Relaxed structures from a DFT study of GaP (F-43m) with Ge on 3.12% of the P sites (7.7×10²⁰ cm⁻³); periodic array of neutral dopants, at the undoped r2SCAN lattice

They can include metastable forms, forms that only their symmetry keeps from distorting, and reference structures, such as a clean host or a free molecule. Many lattices were held, and may come from another functional.

A doped cell (32 Ga, 1 Ge and 31 P atoms), relaxed in r2SCAN on the undoped crystal's lattice:
64
Lattice="10.904 0 0 0 10.904 0 0 0 10.904" pbc="T T T"
Ga 5.46 10.9 -0.001
P 1.378 1.375 1.355
P 6.802 1.377 1.367
P 4.089 4.088 1.36
P 9.541 4.087 1.359
P 1.378 6.798 1.366
P 6.802 6.799 1.353
P 4.09 9.537 1.358
Ge 9.545 9.539 1.37
Ga 8.16 0.016 2.742
Ga 5.444 2.732 2.723
Ga 10.9 2.717 2.722
Ga 2.732 5.442 2.724
Ga 8.18 5.455 2.721
Ga 0.022 8.156 2.744
Ga 5.46 8.179 2.721
Ga 2.721 10.896 2.72
P 4.087 1.36 4.084
P 9.534 1.374 4.103
P 1.361 4.084 4.086
P 6.815 4.087 4.086
P 4.09 6.814 4.084
P 9.547 6.799 4.1
P 1.379 9.531 4.103
P 6.802 9.546 4.103
Ga 2.724 2.721 5.446
Ga 5.452 5.452 5.445
Ga 8.18 8.176 5.446
Ga 10.902 10.899 5.446
Ga 8.177 2.731 5.457
Ga -0.001 5.443 5.456
Ga 2.735 8.175 5.458
Ga 5.442 10.901 5.456
P 1.362 1.362 6.812
P 6.814 1.359 6.811
P 4.09 4.085 6.81
P 9.54 4.087 6.813
P 1.363 6.812 6.813
P 6.814 6.812 6.812
P 4.089 9.539 6.815
P 9.54 9.538 6.814
Ga -0.001 2.731 8.169
Ga 5.453 2.722 8.175
Ga 8.178 5.444 8.169
Ga 2.726 5.45 8.175
Ga 5.446 8.176 8.169
Ga 10.903 8.176 8.182
Ga 2.731 10.903 8.17
Ga 8.179 10.9 8.181
P 4.09 1.36 9.539
P 9.549 1.373 9.525
P 1.364 4.088 9.537
P 6.815 4.086 9.537
P 4.088 6.812 9.538
P 9.533 6.8 9.526
P 1.375 9.546 9.525
P 6.804 9.531 9.525
Ga 0.017 0.014 10.888
Ga 2.734 2.731 10.901
Ga 8.181 2.719 10.902
Ga 5.446 5.443 10.9
Ga -0.001 5.456 10.902
Ga 2.72 8.178 10.901
Ga 8.166 8.164 10.891
